Within DFT (LDA), As substituting for S (site 2 of 3) in Hf4S7Se (P3m1) (1 in 21) (remark: doubtful) is found to have a total spin moment m_s of the cell of 0.273 Bohr magnetons and a largest local magnetic moment (spin contribution) of 0.033 Bohr magnetons.
Within WC, monoclinic Cd₄Zn₂Te₃S₃ (C2) (remark: doubtful: it includes the strain energy of another functional's geometry) is found to have a mixing energy relative to Cd₂ZnTe₃ and Cd₂ZnS₃ in the C2 structure of 43.38 meV atom⁻¹.
monoclinic yttrium niobate (P2/c) was studied in DFT-PBE, where its lowest optical-branch frequency at the BZ center (negative for an imaginary mode) equals 128.5 cm⁻¹.
The (112̄0) face of rhombohedral SnGe₄SeTe₄ (R3m) (6.3 Å thick) was studied in DFT (LDA), where its theoretical VBM–CBM gap equals 0.74 eV.
A neutral H interstitial in GeSi5C6 (P3m1) (48-atom cell) was studied in revTPSS, where its theoretical widest gap in the density of states around E_F equals 1.110 eV and its theoretical HOMO-LUMO energy gap ΔE_HL equals 0.000 eV.
Within DFT-PBE, the point defect N_O in double perovskite Ba₂CaOsO₆ (x_N = 16.7%) is found to have an electronic density of states near the Fermi level (within about 0.4 eV) of 0.224 states/eV per atom, a spin polarisation near the Fermi level of 23.08 %, a total spin moment m_s of the cell of 0.828 Bohr magnetons and a largest local magnetic moment (spin contribution) of 0.530 Bohr magnetons.
The (001) face of tetragonal niobium monohydride (I4/mmm) (9.8 Å thick) was studied in DFT-PBEsol, where its electronic density of states near the Fermi level (within about 0.2 eV) equals 0.959 states/eV per atom.
Measurements on GeS (Pnma) find a band gap of 1.6 eV (nanostructure, 60 layers, absorption edge). A two-dimensional structure of orthorhombic germanium monosulfide (2-layer-thick film) was studied in DFT (LDA), where its theoretical VBM–CBM gap equals 1.21 eV.